{"formula": "Sr3CrN3", "sg": "P63/m", "case": "at 10 GPa", "xc": "DFT (PBE)", "average volume per atom [A^3/atom]": 17.4}
{"formula": "GaB7N8", "sg": "Imm2", "xc": "rev-vdW-DF2", "average volume per atom [A^3/atom]": 9.8}
{"formula": "Hf2MoTi2N5", "sg": "Imm2", "xc": "DFT (PBE)", "average volume per atom [A^3/atom]": 10.6}
{"formula": "epsilon-Ag3Sn", "case": "+0.75% [100] uniaxial strain", "xc": "DFT (PBE)", "average volume per atom [A^3/atom]": 19.5, "measured": "unstrained Ag3Sn (Pmmn): volume 18.49 Å³/atom (diffraction)"}
{"formula": "SnGe", "sg": "Imm2", "xc": "SevenNet-l3i5 (machine-learned potential)", "average volume per atom [A^3/atom]": 29.3}
{"formula": "InN4Sc2Y", "sg": "P2/m", "xc": "DFT (PBE)", "average volume per atom [A^3/atom]": 12.7}
{"formula": "Na3HfF8", "sg": "Cmcm", "case": "-3% biaxial strain in the (010) plane", "xc": "DFT (PBE)", "average volume per atom [A^3/atom]": 15.3}
{"formula": "HfZrS3O", "sg": "Imma", "case": "Imm2 order with 36% unlike pairs", "xc": "MACE-MPA-0 (machine-learned potential)", "average volume per atom [A^3/atom]": 19.7}
{"formula": "CaNb2O6Pb", "sg": "Amm2", "case": "-4.5% [100] uniaxial strain", "xc": "DFT (PBEsol)", "average volume per atom [A^3/atom]": 12.5}
{"formula": "Ni3PbS2Sn", "sg": "R-3m", "case": "+2% isotropic strain within the (0001) plane", "xc": "PET-MAD-S 1.6 (machine-learned potential)", "average volume per atom [A^3/atom]": 17.4}
{"formula": "GeRb2S3", "sg": "C2/m", "xc": "DFT (PBEsol)", "average volume per atom [A^3/atom]": 30.0, "measured": "volume 30.40 Å³/atom (296 K, diffraction)"}
{"formula": "SrZrO3", "sg": "P4/mbm", "xc": "rigid-ion Morse (force field)", "average volume per atom [A^3/atom]": 14.1, "measured": "SrZrO3 (Pnma): volume 13.79 Å³/atom (diffraction)"}
{"formula": "zinc-blende indium monophosphide", "case": "-0.5% [110] uniaxial strain", "xc": "r2SCAN+D3(BJ)", "average volume per atom [A^3/atom]": 25.3, "measured": "unstrained InP (F-43m): volume 25.41 Å³/atom (diffraction)"}
{"formula": "Cd2SSe2Zn", "sg": "I-4m2", "xc": "DFT (PBE)", "average volume per atom [A^3/atom]": 26.3}
{"formula": "AlGa3O6", "sg": "Cm", "case": "-1.5% [001] uniaxial strain", "xc": "GFN1-xTB (tight binding)", "average volume per atom [A^3/atom]": 11.0}
{"formula": "NbSe4Tl3", "sg": "I-43m", "xc": "PET-MAD-S 1.6 (machine-learned potential)", "average volume per atom [A^3/atom]": 31.6}
{"formula": "In9La2Mg", "sg": "P-3m1", "xc": "PET-OMat-S (machine-learned potential)", "average volume per atom [A^3/atom]": 26.9}
{"formula": "CaKNbO6W", "sg": "F-43m", "case": "under 7.5 GPa", "xc": "r2SCAN meta-GGA", "average volume per atom [A^3/atom]": 12.1}
{"formula": "CeFeIrP2", "sg": "I-4m2", "xc": "DFT-LDA", "average volume per atom [A^3/atom]": 14.7}
{"formula": "Al3Cu2", "sg": "P-3m1", "case": "+0.8% isotropic strain within the (0001) plane", "xc": "PET-OMat-S (machine-learned potential)", "average volume per atom [A^3/atom]": 15.1}
{"formula": "O8SiSn3", "sg": "R-3", "case": "-0.5% isotropic strain within the (0001) plane", "xc": "MACE-MPA-0 (machine-learned potential)", "average volume per atom [A^3/atom]": 10.3}
{"formula": "orthorhombic barium metatitanate", "case": "-0.8% [100] uniaxial strain", "xc": "PET-MAD-S 1.6 (machine-learned potential)", "average volume per atom [A^3/atom]": 13.0, "measured": "unstrained BaTiO3 (Amm2): volume 12.85 Å³/atom (diffraction)"}
{"formula": "silicon(IV) oxide (SiO2)", "sg": "Ima2", "xc": "CHGNet 0.3.0 (machine-learned potential)", "average volume per atom [A^3/atom]": 18.4, "measured": "SiO2 (P3121): volume 12.58 Å³/atom (diffraction)"}
{"formula": "Li2CuTi", "sg": "P4/mmm", "case": "at 16 GPa", "xc": "PET-OMat-S (machine-learned potential)", "average volume per atom [A^3/atom]": 12.3}
{"formula": "Pb2STe", "sg": "Pmm2", "case": "-3% biaxial strain in the (100) plane", "xc": "DFT (PBEsol)", "average volume per atom [A^3/atom]": 29.5}
{"formula": "BaO6PbTi2", "sg": "P4/mmm", "case": "under 15 GPa", "xc": "PET-OMAD-S (machine-learned potential)", "average volume per atom [A^3/atom]": 11.4}
{"formula": "MgO3Zn2", "sg": "Imm2", "case": "+2.4% [001] uniaxial strain", "xc": "DFT (PBEsol)", "average volume per atom [A^3/atom]": 11.9}
{"formula": "CMn2O", "sg": "P-6m2", "xc": "DFT (PBE)", "average volume per atom [A^3/atom]": 9.5}
{"formula": "TaTi3Si4", "sg": "Pmmm", "case": "-2% uniaxial strain along [001]", "xc": "PET-MAD-S 1.6 (machine-learned potential)", "average volume per atom [A^3/atom]": 14.7}
{"formula": "In2Al3P5", "sg": "Imm2", "case": "+2% biaxial strain in the (100) plane", "xc": "DFT (PBEsol)", "average volume per atom [A^3/atom]": 22.9}
{"formula": "AgIn", "sg": "P-3m1", "case": "+2% isotropic strain within the (0001) plane", "xc": "AM05", "average volume per atom [A^3/atom]": 21.0}
{"formula": "β-lithium aluminide", "xc": "PBE+D3(BJ)", "average volume per atom [A^3/atom]": 15.2}